Calculated properties

| Crystal | Space group | Case | Theory | Remark | Result | experimental value |
|---|---|---|---|---|---|---|
| Ba2IrCu | R3m | -0.75% biaxial strain in the (0001) plane | r²SCAN | - | lattice constant a 4.356 Å; length of lattice vector c 25.52 Å; ρ 6.301 g/cm3; mean nearest-neighbor separation 2.875 Å; shortest Cu nearest-neighbour distance 2.515 Å; longest center-to-vertex distance in the Cu coordination polyhedron 2.515 Å | - |
| Al2As3In3Sb2 | No. 160 | +2% uniaxial strain along [1-100] | r²SCAN | - | lattice constant a 4.389 Å; length of lattice vector c 52.97 Å; ρ 4.952 g/cm3; mean nearest-neighbor separation 2.600 Å; shortest Sb nearest-neighbour distance 2.660 Å; longest center-to-vertex distance in the Sb coordination polyhedron 2.836 Å | - |
| MgPb2Se4Sn | No. 12 | at 1 GPa | HSE | - | lattice constant a 13.97 Å; lattice parameter b 4.183 Å; length of lattice vector c 7.290 Å; ρ 6.917 g/cm3; mean nearest-neighbor separation 2.860 Å; shortest Pb nearest-neighbour distance 2.956 Å | - |
| stannite-type Cu2HgSiTe4 | - | - | r²SCAN | - | lattice constant a 6.152 Å; length of lattice vector c 11.84 Å; ρ 6.419 g/cm3; mean nearest-neighbor separation 2.596 Å; shortest Hg nearest-neighbour distance 2.850 Å; longest center-to-vertex distance in the Hg coordination polyhedron 2.850 Å | a = 6.092, c = 11.831 Å (stannite, 300 K), density = 6.5416 g/cm³ (tetragonal, calculated from X-ray cell) |
| calcium ferrite-type In2O4Sr | - | -1.2% uniaxial strain along [001] | r²SCAN | - | lattice constant a 9.890 Å; lattice parameter b 3.287 Å; length of lattice vector c 11.39 Å; ρ 6.838 g/cm3; mean nearest-neighbor separation 2.217 Å; shortest In nearest-neighbour distance 2.129 Å | In2O4Sr (Pnma): a = 9.809, b = 3.265, c = 11.449 Å (diffraction, on the paper's own axes) |
| BiS6Sb3 | No. 8 | at 1.5 GPa | rVV10 | - | lattice constant a 19.73 Å; lattice parameter b 3.956 Å; length of lattice vector c 6.911 Å; ρ 5.037 g/cm3; mean nearest-neighbor separation 2.688 Å; shortest Bi nearest-neighbour distance 2.787 Å | - |
| IrLu | No. 194 | -2.4% uniaxial strain along [0001] | r²SCAN | - | lattice constant a 4.379 Å; length of lattice vector c 5.184 Å; ρ 14.16 g/cm3; mean nearest-neighbor separation 2.717 Å; shortest Ir nearest-neighbour distance 2.592 Å; longest center-to-vertex distance in the Ir coordination polyhedron 2.841 Å | - |
| Bi2Mn2Sr | No. 139 | at 0.5 GPa | r²SCAN | - | lattice constant a 4.391 Å; length of lattice vector c 14.54 Å; ρ 7.290 g/cm3; mean nearest-neighbor separation 2.983 Å | - |
| β-Ga2O3 | C2/m | +1.2% biaxial strain in the (100) plane | r²SCAN | - | lattice constant a 12.11 Å; lattice parameter b 3.075 Å; length of lattice vector c 5.878 Å; ρ 5.871 g/cm3; mean nearest-neighbor separation 1.865 Å; shortest O nearest-neighbour distance 1.840 Å | Ga2O3 (C2/m): a = 4.982, c = 13.433 Å (298 K, on the paper's own axes); unstrained Ga2O3 (beta, C2/m): density = 5.88 g/cm³ |
| CoFeGaV | No. 216 | - | r²SCAN | doubtful | lattice constant a 5.706 Å; ρ 8.417 g/cm3; mean nearest-neighbor separation 2.471 Å; shortest Ga nearest-neighbour distance 2.471 Å; longest center-to-vertex distance in the Ga coordination polyhedron 2.471 Å | a = 5.806 Å (polycrystal, 295 K, powder XRD) |
| CsKSSe | No. 156 | - | r²SCAN | - | lattice constant a 5.270 Å; length of lattice vector c 6.348 Å; ρ 3.078 g/cm3; mean nearest-neighbor separation 2.848 Å | - |
| In4AlSb5 | R3m | - | GGA-PBEsol | - | lattice constant a 4.559 Å; length of lattice vector c 55.81 Å; ρ 5.430 g/cm3; mean nearest-neighbor separation 2.771 Å | - |